| Formula | Space group | Case | Method | Average volume per atom [Å³/atom] | experimental value |
|---|---|---|---|---|---|
| 2H-Si | - | uniaxially strained by +1.5% along [11-20] | modified Tersoff (force field) | 20 | unstrained Si (Fd-3m): volume = 20.02 Å³/atom (298 K, diffraction) |
| B2 ScRu | Pm-3m | +0.5% biaxial strain in the (001) plane | DFT (r2SCAN) | 16 | unstrained ScRu (Pm-3m): volume = 16.43 Å³/atom (diffraction) |
| BN | F-43m, #216 | - | WC | 6 | volume = 5.91 Å³/atom (diffraction) |
| B2 MgY | Pm-3m | +1.6% uniaxial strain along [110] | AM05 | 27 | unstrained MgY (Pm-3m): volume = 27.37 Å³/atom (diffraction) |
| Pt | Fm-3m | at 10 GPa | DFT (r2SCAN) | 15 | Pt (Fm-3m) at ambient pressure: volume = 15.08 Å³/atom (diffraction) |
| antiperovskite Sc3InN | Pm-3m | - | PET-OMAD-S (machine-learned potential) | 17 | volume = 17.60 Å³/atom (diffraction) |
| GeSiO4 | Cmmm, #65 | - | rigid-ion Morse (force field) | 9 | - |
| alpha-quartz SiO2 | P3121 | - | PET-MAD-S 1.6 (machine-learned potential) | 13 | volume = 12.54 Å³/atom (diffraction) |
| intermetallic MoRh3 | P-6m2, #187 | - | DFT (PBEsol) | 14 | MoRh3 (P63/mmc): volume = 14.02 Å³/atom (diffraction) |
| gray tin (Sn) | - | -2% biaxial strain parallel to (001) | DFT-LDA | 34 | unstrained Sn (Fd-3m): volume = 34.19 Å³/atom (diffraction) |
| indium gallium nitride (In2GaN3) | P-3m1, #164 | - | PET-MAD-S 1.6 (machine-learned potential) | 12 | - |
| rock-salt CsCl | - | - | DFT (PBEsol) | 41 | volume = 43.24 Å³/atom (diffraction) |
| B1 PbS | - | under 4.5 GPa | SevenNet-0 (machine-learned potential) | 25 | PbS (Fm-3m) at ambient pressure: volume = 25.91 Å³/atom (150 K, diffraction) |
| wurtzite ZnO | - | +1.2% biaxial strain parallel to (0001) | PET-MAD-S 1.6 (machine-learned potential) | 12 | unstrained ZnO (P63mc): volume = 11.90 Å³/atom (293 K, diffraction) |
| rubidium silver chloride (Rb3AgCl4) | Pm-3m, #221 | - | PET-OMAD-S (machine-learned potential) | 31 | - |
| alpha-Ge | - | under 4 GPa | MACE-MPA-0 (machine-learned potential) | 22 | Ge (Fd-3m) at ambient pressure: volume = 22.64 Å³/atom (298 K, diffraction) |